Simulation summary

Cd2Zn3Se4Te in R3m, constrained to the Mg2Zn3Se4Te lattice / DFT-PBEsol (remark: without LO-TO splitting) / highest-frequency Γ mode without LO–TO splitting: 235 1/cm
BaPbNb2O6 in Fm-3m, P = 7.5 GPa / DFT-PBEsol (remark: without LO-TO splitting) / highest-frequency Γ mode without LO–TO splitting: 775 1/cm
TiWMo2Si8 in P4/mmm / HISS (remark: without LO-TO splitting) / highest-frequency Γ mode without LO–TO splitting: 454 1/cm
CdHgZnS3 in P3m1 / DFT-r2SCAN (remark: without LO-TO splitting) / highest-frequency Γ mode without LO–TO splitting: 323 1/cm
Cd2SnSiAs4 in I-42m, under uniaxial strain of +2.4% in the [100] direction / DFT-r2SCAN (remark: without LO-TO splitting) / highest-frequency Γ mode without LO–TO splitting: 385 1/cm
In3AlAs3Sb in Pmm2, P = 2 GPa / CHGNet 0.3.0 (machine-learned potential) (remark: doubtful: it relaxed to a cell whose proportions differ from the given one's by over 8%; without LO-TO splitting) / highest-frequency Γ mode without LO–TO splitting: 242 1/cm
In2BiAs in I-42d / DFT-r2SCAN (remark: without LO-TO splitting) / highest-frequency Γ mode without LO–TO splitting: 206 1/cm
HfTiMoPt in P4mm / MACE-MPA-0 (machine-learned potential) (remark: without LO-TO splitting) / highest-frequency Γ mode without LO–TO splitting: 203 1/cm
Cs2TeO4 in I-42m, on the lattice of Rb2TeO4 / r2SCAN+D3(BJ)-ATM (remark: without LO-TO splitting) / highest-frequency Γ mode without LO–TO splitting: 819 1/cm
MgCd4S5 in I-4m2 / DFT-r2SCAN (remark: without LO-TO splitting) / highest-frequency Γ mode without LO–TO splitting: 363 1/cm
RbKAgAs in P2_1/m / r2SCAN+D3(BJ)-ATM (remark: without LO-TO splitting) / highest-frequency Γ mode without LO–TO splitting: 225 1/cm
TiRuAl2 in P4/mmm / DFT-r2SCAN (remark: without LO-TO splitting) / highest-frequency Γ mode without LO–TO splitting: 372 1/cm
In2PdNi in P4/mmm, under +2.25% shear between [001] and [100] / HSEsol (remark: without LO-TO splitting) / highest-frequency Γ mode without LO–TO splitting: 201 1/cm
Cu3SbS4 in P-43m, +2.4% axial strain along [111] at fixed cross-section / PET-OMat-S (machine-learned potential) (remark: without LO-TO splitting) / highest-frequency Γ mode without LO–TO splitting: 279 1/cm [experiment: Cu3SbS4 (I-42m): highest zone-centre phonon 340 cm⁻¹ (nanostructure, micro-Raman)]
Be2CuAlTe4 in I-42m, P = 3 GPa / DFT-HSE06 (remark: without LO-TO splitting) / highest-frequency Γ mode without LO–TO splitting: 503 1/cm
Zn2Cd3SSe4 in Imm2, +1.5% (001) biaxial strain, out-of-plane dimension fixed / PET-OMAD-S+D3(BJ) (machine-learned potential) (remark: without LO-TO splitting) / highest-frequency Γ mode without LO–TO splitting: 285 1/cm
In2Al5Sb7 in R3m / PET-MAD-S 1.6 (machine-learned potential) (remark: without LO-TO splitting) / highest-frequency Γ mode without LO–TO splitting: 320 1/cm
YAuNi in Imma / DFT-HSE06 (remark: without LO-TO splitting) / highest-frequency Γ mode without LO–TO splitting: 240 1/cm
BaCa2Zn2 in Cmmm / DFT-HSE06 (remark: without LO-TO splitting) / highest-frequency Γ mode without LO–TO splitting: 169 1/cm
BiSbO4 in I4_1/a / PET-MAD-S 1.6 (machine-learned potential) (remark: without LO-TO splitting) / highest-frequency Γ mode without LO–TO splitting: 701 1/cm [experiment: BiSbO4 (C2/c): highest zone-centre phonon 783 cm⁻¹ (powder, Raman)]
Cd6Te5Se in Cm, +2.25% (010) biaxial strain, out-of-plane dimension fixed / MACE-MPA-0 (machine-learned potential) (remark: without LO-TO splitting) / highest-frequency Γ mode without LO–TO splitting: 150 1/cm
K2CdBr2Cl2 in C2/m, -2.25% (001) biaxial strain, out-of-plane dimension fixed / DFT-HSE06 (remark: without LO-TO splitting) / highest-frequency Γ mode without LO–TO splitting: 237 1/cm
HfRuI6 in P-31m, under biaxial strain of +1.5% in the (0001) plane / PET-MAD-S 1.6+D3(BJ) (machine-learned potential) (remark: without LO-TO splitting) / highest-frequency Γ mode without LO–TO splitting: 196 1/cm
Cs2CuPbF6 in Fm-3m, on the lattice of Cs2AgPbF6 / DFT-r2SCAN (remark: doubtful: the result may have an error that comes from the set-up or the analysis; without LO-TO splitting) / highest-frequency Γ mode without LO–TO splitting: 289 1/cm